Within r2SCAN, MnSi₂ (space group Cmce) is found to have a bulk modulus of 146 GPa.

Within r2SCAN, ZrO2 (space group I4/mmm) is found to have a bulk modulus of 173 GPa. When ZrO2 (P21/c) is measured, the bulk modulus is 187 GPa (single crystal, average of single-crystal elastic constants from Brillouin scattering).

CrSeI (space group Pmmn) was studied in r²SCAN+rVV10, where its bulk modulus equals 28 GPa.

Cr₃PoTe₃ (space group Cm) was studied in r2SCAN, where its bulk modulus equals 51 GPa.

Within r2SCAN, delafossite AgAlO2 (space group R-3m) is found to have a bulk modulus of 175 GPa.

Cu₃O₄ (space group P2₁/c) was studied in r²SCAN+U, where its bulk modulus equals 106 GPa.

Within r²SCAN+U+rVV10, NiAl₂Cl₈ (space group C2/c) is found to have a bulk modulus of 13 GPa.

Within r2SCAN, LiBe₄P₃ (space group I4mm) is found to have a bulk modulus of 55 GPa.

Within r²SCAN+D4, chalcopyrite ZnGeSb₂ is found to have a bulk modulus of 55 GPa.

Within r2SCAN, Ta₂Cr₃Pd₇ (space group P-3m1) is found to have a bulk modulus of 176 GPa.

Within r2SCAN, ZrMn2Fe6 (space group I41/amd) is found to have a bulk modulus of 84 GPa.

KPdSb₂ (space group R3m) was studied in r²SCAN+rVV10, where its bulk modulus equals 41 GPa.

Within r2SCAN, MnFe₆Si (space group Cmmm) is found to have a bulk modulus of 163 GPa.

Cs₂NbVS₅ (space group Cm) was studied in r2SCAN, where its bulk modulus equals 26 GPa.

CaMnZnP₂ (space group P2/m) was studied in r2SCAN, where its bulk modulus equals 69 GPa.

Within r²SCAN+rVV10, YScO3 (space group Ibca) is found to have a bulk modulus of 165 GPa.

PrCo₂As₂ (space group I4/mmm) was studied in r2SCAN, where its bulk modulus equals 109 GPa.

HfNb₂MoS₂ (space group P4mm) was studied in MS2, where its bulk modulus equals 75 GPa.

K2Hg2O2(O2) (space group Cmmm) was studied in r2SCAN, where its bulk modulus equals 36 GPa.

CaNiGe2O6 (space group C2/c) was studied in r2SCAN, where its bulk modulus equals 115 GPa.

Within r2SCAN, FePt₂Cu (space group P4/mmm) is found to have a bulk modulus of 221 GPa.

Within r2SCAN, CrNb₁₅O₁₃ (space group P4/mmm) is found to have a bulk modulus of 234 GPa.

Within r²SCAN+U, NaAgNi₃O₈ (space group R-3m) is found to have a bulk modulus of 64 GPa.

K₂NiAs₂ (space group Cmcm) was studied in r²SCAN+rVV10, where its bulk modulus equals 27 GPa.